antifluorite dimagnesium stannide, external pressure of 2 GPa by DFT (PBEsol) (remark: without LO-TO splitting) -> highest zone-center phonon frequency 230 cm⁻¹ [experimental value: Mg2Sn (antifluorite, Fm-3m) at ambient pressure: highest zone-centre phonon = 221 cm⁻¹ (ceramic, 300 K, Raman spectroscopy)]
AlB2-type LuB2 (P6/mmm) by DFT (PBE) -> volume 11 Å³ per atom [experimental value: volume = 11.26 Å³/atom (diffraction)]
ordered KMgSb$_{0.5}$P$_{0.5}$ (Imma, no. 74) by DFT (PBEsol) -> transverse speed of sound in a polycrystal 2.440 km/s, elastic Debye temperature 264.3 K
PtAu (R-3m) by DFT (PBE) -> resistivity times mean free path, ρλ (in the basal plane) 7.504 10⁻¹⁶ Ω m², resistivity times mean free path, ρλ (along c) 11.08 10⁻¹⁶ Ω m²
rhombohedral elemental antimony, +2% equibiaxial strain in (10$\bar{1}$0) by DFT (PBE) -> calculated band gap 0.0 eV [experimental value: unstrained Sb (amorphous): band gap = 0.1 eV]
zinc-blende indium monophosphide (F$\bar{4}$3m, no. 216) by RPBE -> calculated smallest direct gap 0.414 eV [experimental value: band gap = 1.35 eV (cubic (-43m))]
NaNCO (R3m), at 7.5 GPa by PW91 -> hole mass (harmonic mean over directions) 2.050 m_e
HgCdSeTe (Pmm2) by PET-OMAD-S (machine-learned potential) (remark: without LO-TO splitting) -> highest zone-center phonon frequency 169 cm⁻¹
GaB$_{2}$N$_{2}$P (I$\bar{4}$m2, no. 119), +3.6% equibiaxial strain in (001) by r2SCAN meta-GGA -> hole mass (harmonic mean over directions) 0.368 m_e, energy relative to the unstrained cell 29.42 meV/atom, mean in-plane stress, positive in tension 13.09 GPa
Cr3Si-type V$_{3}$Ge by DFT-LDA -> volume 13 Å³ per atom [experimental value: volume = 13.65 Å³/atom (diffraction)]
Ba$_{2}$PI (R$\bar{3}$m, no. 166) by DFT-LDA -> elastic constant C13 23.38 GPa, elastic constant C33 45.73 GPa, elastic constant C44 21.64 GPa, Poisson's ratio (Hill average) 0.276, longitudinal speed of sound in a polycrystal 3.388 km/s, transverse speed of sound in a polycrystal 1.885 km/s
MoSi2-type Ti$_{2}$Pd, (001)-plane biaxial strain: +1.5%, cell clamped out of plane by MACE-MPA-0 (machine-learned potential) -> lowest optical phonon at the zone centre (negative if imaginary) 143.2 cm⁻¹
Li2MgZnAs2 (P-4m2) by DFT (PBEsol) -> transverse speed of sound in a polycrystal 3.212 km/s, elastic Debye temperature 401.6 K
ZrTiGe (R3m) by DFT (PBEsol) (remark: without LO-TO splitting) -> highest zone-center phonon frequency 285 cm⁻¹
rock-salt zirconium(III) nitride (Fm$\bar{3}$m, no. 225), external pressure of 16 GPa by DFT (PBEsol) -> density of states within about 0.2 eV of the Fermi level 0.306 states/eV per atom, mean Fermi velocity 10.85 10⁵ m/s, Drude plasma energy (mean over directions) 9.282 eV, resistivity times mean free path, ρλ (mean over directions) 6.346 10⁻¹⁶ Ω m² [experimental value: ZrN (Fm-3m): plasma energy = 7.35 eV (film, 295 K, Drude-Lorentz fit to published optical spectra)]
inverse perovskite Ti$_{3}$InC by DFT (PBEsol) -> lattice constant a 4.199 Å, density 6.066 g/cm³, mean distance to the nearest neighbour 2.273 Å [experimental value: a = 4.199 Å (perovskite)]